Computed values

| Formula | Space group | Functional | Result | observed |
|---|---|---|---|---|
| LuAcNa2Te4 | P2/m | HSE06 | density 5.846 g/cm³; mean distance to the nearest neighbour 3.164 Å; lattice constant a 7.921 Å; lattice constant b 4.556 Å; lattice constant c 7.990 Å; β of the conventional cell 109.2 ° | - |
| Cu3VY2 | R-3m | r2SCAN | density 6.472 g/cm³; mean distance to the nearest neighbour 2.820 Å; lattice constant a 5.338 Å; lattice constant c 13.08 Å; mean distance from the Cu site to its 12 nearest neighbours 2.900 Å | - |
| PdPtHfZn | F-43m | r2SCAN | density 14.04 g/cm³; mean distance to the nearest neighbour 2.756 Å; lattice constant a 6.365 Å; mean distance from the Zn site to its 8 nearest neighbours 2.756 Å | - |
| NiIrSrP2 | I-4m2 | PBEsol | density 7.677 g/cm³; mean distance to the nearest neighbour 2.481 Å; lattice constant a 3.886 Å; lattice constant c 11.47 Å; mean distance from the Sr site to its 16 nearest neighbours 3.331 Å | - |
| ordered BeZnSe0.5S1.5 | Cm | r2SCAN | density 3.826 g/cm³; mean distance to the nearest neighbour 2.182 Å; lattice constant a 12.17 Å; lattice constant b 3.667 Å; lattice constant c 6.385 Å; β of the conventional cell 99.40 ° | - |
| Li4BaAs2 | R-3m | r2SCAN | density 3.612 g/cm³; mean distance to the nearest neighbour 2.723 Å; lattice constant a 4.472 Å; lattice constant c 25.07 Å; mean distance from the Li site to its first shell of neighbours 2.978 Å | - |
| BiIn3ZnTe4 | P1 | HSE06 | density 5.848 g/cm³; mean distance to the nearest neighbour 2.749 Å; lattice constant a 6.352 Å; lattice constant b 7.764 Å; lattice constant c 7.779 Å; mean distance from the Bi site to its 4 nearest neighbours 2.846 Å | - |
| PbSrSO6 | P312 | r2SCAN | density 5.803 g/cm³; mean distance to the nearest neighbour 1.835 Å; lattice constant a 5.180 Å; lattice constant c 5.207 Å; mean distance from the Sr site to its 6 nearest neighbours 2.532 Å | - |
| RbBiIn2I6 | R3 | PBEsol | density 4.621 g/cm³; mean distance to the nearest neighbour 3.185 Å; lattice constant a 8.385 Å; lattice constant c 22.76 Å; mean distance from the Bi site to its 6 nearest neighbours 3.086 Å | - |
| Nb2Co | I4/mcm | r2SCAN | density 8.801 g/cm³; mean distance to the nearest neighbour 2.569 Å; lattice constant a 6.079 Å; lattice constant c 4.999 Å; mean distance from the Nb site to its 15 nearest neighbours 2.976 Å | - |
| HfSi2S6 | P-31m | r2SCAN+D3(BJ) | density 3.955 g/cm³; mean distance to the nearest neighbour 2.341 Å; lattice constant a 5.908 Å; lattice constant c 5.930 Å; mean distance from Si to its 6 nearest neighbours 2.318 Å; mean distance from Hf to its 6 nearest neighbours 2.524 Å | - |
| HfTi2Mo | Immm | r2SCAN | density 8.566 g/cm³; mean distance to the nearest neighbour 2.682 Å; lattice constant a 3.246 Å; lattice constant b 4.718 Å; lattice constant c 9.371 Å; mean distance from the Mo site to its 8 nearest neighbours 2.742 Å | - |
| Zn2Si2P3Sb | C2 | r2SCAN | density 4.010 g/cm³; mean distance to the nearest neighbour 2.324 Å; lattice constant a 12.07 Å; lattice constant b 5.527 Å; lattice constant c 5.573 Å; β of the conventional cell 116.5 ° | - |
| CrK2O2 | P-3m1 | r2SCAN | density 2.850 g/cm³; mean distance to the nearest neighbour 2.184 Å; lattice constant a 3.186 Å; lattice constant c 10.75 Å; mean distance from the K site to its first shell of neighbours 2.357 Å | - |
| Cu2Ti | P6/mmm | r2SCAN | density 7.438 g/cm³; mean distance to the nearest neighbour 2.468 Å; lattice constant a 4.226 Å; lattice constant c 2.526 Å; mean distance from the Cu site to its 11 nearest neighbours 2.623 Å | - |
| CaSn2Br6 | R-3m | r2SCAN+rVV10 | density 4.200 g/cm³; mean distance to the nearest neighbour 2.962 Å; lattice constant a 4.274 Å; lattice constant c 56.77 Å; mean distance from the Sn site to its 6 nearest neighbours 2.990 Å | - |
| Al2Y | P6/mmm | PBEsol | density 3.872 g/cm³; mean distance to the nearest neighbour 2.788 Å; lattice constant a 4.531 Å; lattice constant c 3.447 Å; mean distance from the Al site to its 3 nearest neighbours 2.616 Å | Al2Y (Fd-3m): density 3.933 g/cm³ (X-ray density) |
| ordered YOI0.25Br0.75 | Cm | r2SCAN+D3(BJ) | density 5.019 g/cm³; mean distance to the nearest neighbour 2.498 Å; lattice constant a 20.50 Å; lattice constant b 3.843 Å; lattice constant c 6.641 Å; β of the conventional cell 96.05 ° | - |
| AlZnNi | P4_2/mmc | r2SCAN | density 5.692 g/cm³; mean distance to the nearest neighbour 2.435 Å; lattice constant a 4.125 Å; lattice constant c 5.179 Å; mean distance from the Al site to its 10 nearest neighbours 2.659 Å | - |
| CuPtLaCa | Amm2 | r2SCAN | density 7.484 g/cm³; mean distance to the nearest neighbour 2.869 Å; lattice constant a 4.313 Å; lattice constant b 4.083 Å; lattice constant c 11.03 Å; mean distance from the Pt site to its 9 nearest neighbours 2.994 Å | - |
| AlPdCuZr | F-43m | r2SCAN | density 7.568 g/cm³; mean distance to the nearest neighbour 2.738 Å; lattice constant a 6.324 Å; mean distance from the Cu site to its 12 nearest neighbours 2.880 Å | - |
| Co2LiGe | Fm-3m | r2SCAN | density 7.713 g/cm³; mean distance to the nearest neighbour 2.399 Å; lattice constant a 5.540 Å; mean distance from the Co site to its 8 nearest neighbours 2.399 Å | a = 5.673 Å (diffraction) |
| V2TiS3Se3 | P3m1 | r2SCAN+D3(BJ) | density 4.597 g/cm³; mean distance to the nearest neighbour 2.416 Å; lattice constant a 3.376 Å; lattice constant c 17.67 Å; mean distance from the V site to its 6 nearest neighbours 2.433 Å | - |
| LiPdAl2 | Fm-3m | r2SCAN | density 4.987 g/cm³; mean distance to the nearest neighbour 2.625 Å; lattice constant a 6.063 Å; mean distance from the Pd site to its 8 nearest neighbours 2.625 Å | a = 6.046 Å (diffraction) |
| NbPb2O4 | I4/mmm | r2SCAN | density 8.961 g/cm³; mean distance to the nearest neighbour 2.142 Å; lattice constant a 4.008 Å; mean distance from the Pb site to its 9 nearest neighbours 2.825 Å | - |
| OsK2O2Br4 | I4/mmm | HSE06 | density 3.980 g/cm³; mean distance to the nearest neighbour 2.485 Å; lattice constant a 7.534 Å; lattice constant c 9.115 Å; mean distance from Br to its nearest neighbour 2.550 Å | - |
| InCdBiBr4Cl2 | C2 | HSE06 | density 4.247 g/cm³; mean distance to the nearest neighbour 2.793 Å; lattice constant a 7.148 Å; lattice constant b 12.54 Å; lattice constant c 7.217 Å; β of the conventional cell 91.97 ° | - |
| AuRbSe2 | P4/mbm | r2SCAN | density 6.089 g/cm³; mean distance to the nearest neighbour 2.769 Å; lattice constant a 8.033 Å; lattice constant c 3.722 Å; mean distance from Se to its 2 nearest neighbours 2.493 Å | - |
| AuCuGa | P3m1 | r2SCAN | density 12.10 g/cm³; mean distance to the nearest neighbour 2.585 Å; lattice constant a 4.308 Å; lattice constant c 2.821 Å; mean distance from the Ga site to its 11 nearest neighbours 2.792 Å | - |
| Ga4In2PSb5 | P3m1 | r2SCAN | density 5.417 g/cm³; mean distance to the nearest neighbour 2.618 Å; lattice constant a 4.343 Å; lattice constant c 21.55 Å; mean distance from the Sb site to its 4 nearest neighbours 2.694 Å | - |
| ordered PbBrI0.25Cl0.75 | Cm | r2SCAN+rVV10 | density 5.695 g/cm³; mean distance to the nearest neighbour 2.968 Å; lattice constant a 12.60 Å; lattice constant b 9.022 Å; lattice constant c 7.712 Å; β of the conventional cell 113.2 ° | - |
| Cu3InGa2Te6 | Cm | PBEsol | density 6.044 g/cm³; mean distance to the nearest neighbour 2.571 Å; lattice constant a 7.404 Å; lattice constant b 12.87 Å; lattice constant c 7.402 Å; β of the conventional cell 109.5 ° | - |